DFT-r2SCAN run on HfZr2O [Pnna] finished: density of states within about 0.4 eV of the Fermi energy = 0.495 states/eV per atom
DFT-PBEsol run on monoclinic Sc4SbBi3 [P2/c] finished: mean atomic volume = 26 Å^3/atom
DFT-r2SCAN run on orthorhombic InGa2As3 [C2221], substitutional lead impurity at the indium site, 1 of 4 replaced finished: a = 5.873 Å, lattice parameter b = 17.47 Å, lattice constant c = 5.852 Å, average distance from the dopant site to its 4 nearest neighbors = 2.765 Å, ΔV_atom/V_atom = 1.930 %
HSE03 run on orthorhombic NaSi3Ge3 [Cmc21] finished: density of states within about 0.4 eV of the Fermi energy = 0.221 states/eV per atom
SevenNet-l3i5 (machine-learned potential) run on tetragonal Na2AgAsS4 (100) [I-4], 7.0-Å-thick slab finished: surface formation energy = 0.1 J/m^2
DFT-HSE06 run on tetragonal La2Ni3AuAs4 [P-4m2], neutral nickel-on-gold antisite defect, 40-atom simulation cell, with respect to the elemental phases (remark: doubtful: it includes the strain energy of another functional's geometry) finished: formation energy = -0.8 eV
r2SCAN+SOC run on tetragonal LaPt2Zn4 (001) [P42/mnm], 10.5-Å-thick slab (remark: doubtful) finished: density of states within about 0.2 eV of the Fermi energy = 0.480 states/eV per atom
DFT (LDA) run on Cu2ZnSnS4 [Pmc21] (remark: doubtful: it includes the strain energy of another functional's geometry) finished: formation enthalpy = -0.5 eV atom⁻¹ [observed: Cu2ZnSnS4 (I-4): formation enthalpy = -468 kJ/mol, or -0.606 eV per atom (at 298 K, by reaction calorimetry from simple sulphides)]
DFT-r2SCAN run on Nb6Mo [C2/m] finished: density of states within about 0.2 eV of the Fermi energy = 1.199 states/eV per atom
PET-OMat-S (machine-learned potential) run on tetragonal Sr2Au4AlSn3 [P-4m2], substitutional barium impurity at the strontium site, 1 of 6 replaced finished: energy of substitution = -0.1 eV
DFT-r2SCAN run on cubic Mn2CoAl [F-43m], substitutional germanium impurity at the cobalt site, 1 of 8 replaced (remark: doubtful: the run may have ended in a false, metastable or unconverged electronic or spin state) finished: a = 5.998 Å, average distance from the dopant site to its 8 nearest neighbors = 2.705 Å, ΔV_atom/V_atom = 4.630 %
DFT-r2SCAN run on monoclinic Au2Ag7Ga2 (110) [C2/m], 4.6-Å-thick slab (remark: doubtful: it includes the strain energy of another functional's geometry) finished: surface formation energy = 0.8 J/m^2
DFT-HSE06 run on La3Cu2Zn [P4/mmm] finished: calculated energy gap = 0.0 eV
r2SCAN+D3(BJ)-ATM run on orthorhombic Ca2Cu2Ga (100) [Immm], 4.2-Å-thick slab finished: work function = 2.9 eV
PET-OMAD-S (machine-learned potential) run on hexagonal IrPd5 [P-6m2], substitutional zinc impurity at the palladium site (site 2 of 3), 1 of 45 replaced finished: energy of substitution = -1.3 eV
DFT-r2SCAN run on monoclinic Sr4Mg2BiP3 [Cm] finished: Bi–neighbour distance averaged over the 2 closest atoms = 3.009 Å, P–neighbour distance averaged over the 2 closest atoms = 2.651 Å
DFT-r2SCAN run on tetragonal ReOCl4 [I4], neutral oxygen monovacancy, 30-atom simulation cell, with respect to the elemental phases (remark: doubtful: it includes the strain energy of another functional's geometry) finished: formation energy = 2.6 eV
DFT-PBEsol run on trigonal SrSn2Se3 [P-3m1] (remark: doubtful: the gap is so narrow that the bands may be inverted) finished: CBM effective mass = 0.15 m_0
r2SCAN+rVV10 run on HfZr2Rh2NiAl3 [Amm2], (010) surface, 18.2 Å film finished: density of states within about 0.2 eV of the Fermi energy = 0.623 states/eV per atom
DFT (LDA) run on Zr4TaN4 [I4/m], (001) surface, 9.2 Å film (remark: doubtful: it includes the strain energy of another functional's geometry) finished: surface formation energy = 1.9 J/m^2
DFT-PBEsol run on orthorhombic V3AsN [Cmcm] finished: formation enthalpy = -0.9 eV atom⁻¹
r2SCAN+D3(BJ)-ATM run on CuC4N2H4Cl2, substitutional cadmium impurity at the copper site in a sheet, 1 of 4 replaced finished: E_vac − E_CBM = 4.8 eV
DFT-r2SCAN run on monoclinic Cs2TlAs (010) [P21/m], 5.0-Å-thick slab finished: surface formation energy = 0.2 J/m^2
DFT-HSE06 run on orthorhombic Pt5Sn [Cmmm] finished: density of states within about 0.4 eV of the Fermi energy = 0.609 states/eV per atom